First-principles data

Q: What does r2SCAN give for BaAu₂SnSe₄(210) (P422)?
A: The surface energy per unit area is 0.3 J m-2.

Q: What does r2SCAN give for YHfRe₄ (P6₃mc)?
A: The ρ is 15.72 g/cm^3, the energy above the convex hull of competing phases is 25 meV atom⁻¹, the crystal binding energy relative to isolated atoms is 7.08 eV atom⁻¹ and the density of states at the Fermi level is 0.84 per eV per atom.

Q: What does HSE06 give for CuInTe₂ (copper indium telluride) (Pmc2₁)?
A: The calculated energy gap is 0.9 eV.
Experimentally, CuInTe2 (I-42d) has a band gap of 0.95 eV.

Task: estimate the r2SCAN+D4 result for TaS₂Cl₂(001) (C2/m).
Answer: VBM depth below vacuum 5.5 eV

Task: estimate the r2SCAN+rVV10 result for Ba₃Ag₄ (Immm).
Answer: modulus of rigidity (G) 13 GPa and E-modulus 33 GPa

Q: What does r2SCAN give for Hf₂V₃Si (P6₃/mmc)?
A: The total magnetic moment per atom is 0.2 μ_B/atom.

Task: estimate the r2SCAN result for the (100) surface of SmPt3Ge (P4/nmm).
Answer: surface energy per unit area 1.3 J m-2

Q: What does r2SCAN+rVV10 give for a neutral Ag vacancy in Ag2CdGeTeSe3 (Cm)?
A: The net moment change per monovacancy (ΔM_vac) is 0.00 μB.